Within HSE06+BSE, HfSnO4 [Cmmm, no. 65] (-1.5% biaxial strain in the (001) plane) is found to have a refractive index at 589 nm including excitonic effects of 2.069.
CaAl2S4 (calcium thioaluminate) [I422, no. 97] was studied in G0W0+BSE, where its refractive index at 589 nm including excitonic effects equals 2.224.
C [Fd-3m] (-1.5% uniaxial strain along [110]) was studied in HSE06+BSE, where its refractive index at 589 nm including excitonic effects equals 2.511. When unstrained C (diamond, Fd-3m) is measured, the refractive index is 2.38 (295 K, at 3 GHz).
Ba3InO4F [I4/mcm, no. 140] was studied in HSE06+BSE, where its refractive index at 589 nm including excitonic effects equals 2.048.
RaSr2Se3 [P-3m1, no. 164] (+2% biaxial strain in the (11-20) plane) was studied in HSE06+BSE, where its refractive index at 589 nm including excitonic effects equals 2.563.
AlB2N3 [Imm2, no. 44] (-0.5% uniaxial strain along [010]) was studied in HSE06+BSE, where its refractive index at 589 nm including excitonic effects equals 2.162.
Na2SrSiO4 [I-42m, no. 121] was studied in G0W0+BSE, where its refractive index at 589 nm including excitonic effects equals 1.737.
ordered Mg0.5Zn0.5O [P-3m1, no. 164] (+0.5% uniaxial strain along [0001]) was studied in HSE06+BSE, where its refractive index at 589 nm including excitonic effects equals 1.959.
AlN (aluminum nitride) (+1% uniaxial strain along [0001], other dimensions held) was studied in HSE06+BSE, where its refractive index at 589 nm including excitonic effects equals 2.215. In the lab, unstrained AlN (P63mc) shows a refractive index of 2.2.
Within HSE06+BSE, RaP2O6 [P-31m] is found to have a refractive index at 589 nm including excitonic effects of 1.859.
Within HSE06+BSE, Ba2ScTaO6 [P4/mmm, no. 123] is found to have a refractive index at 589 nm including excitonic effects of 2.290.
Within G0W0+BSE, ordered Ga0.5Al0.5N [R3m, no. 160] (at 4 GPa) is found to have a refractive index at 589 nm including excitonic effects of 2.256.
K2BaSrI6 [R3, no. 146] (-0.5% biaxial strain in the (0001) plane) was studied in HSE06+BSE, where its refractive index at 589 nm including excitonic effects equals 2.000.
Within HSE06+BSE, SrBrCl [F-43m, no. 216] is found to have a refractive index at 589 nm including excitonic effects of 1.936.
Within HSE06+BSE, BaSrAl4O8 [P-31m, no. 162] is found to have a refractive index at 589 nm including excitonic effects of 1.808.
Within HSE06+BSE, phenacite-type germanium(IV) nitride (+1.2% shear strain between [1-100] and [11-20]) is found to have a refractive index at 589 nm including excitonic effects of 2.214. Experiment gives unstrained Ge3N4 (Fd-3m) a refractive index of 2.4 (Brillouin scattering combined with laser ultrasonics).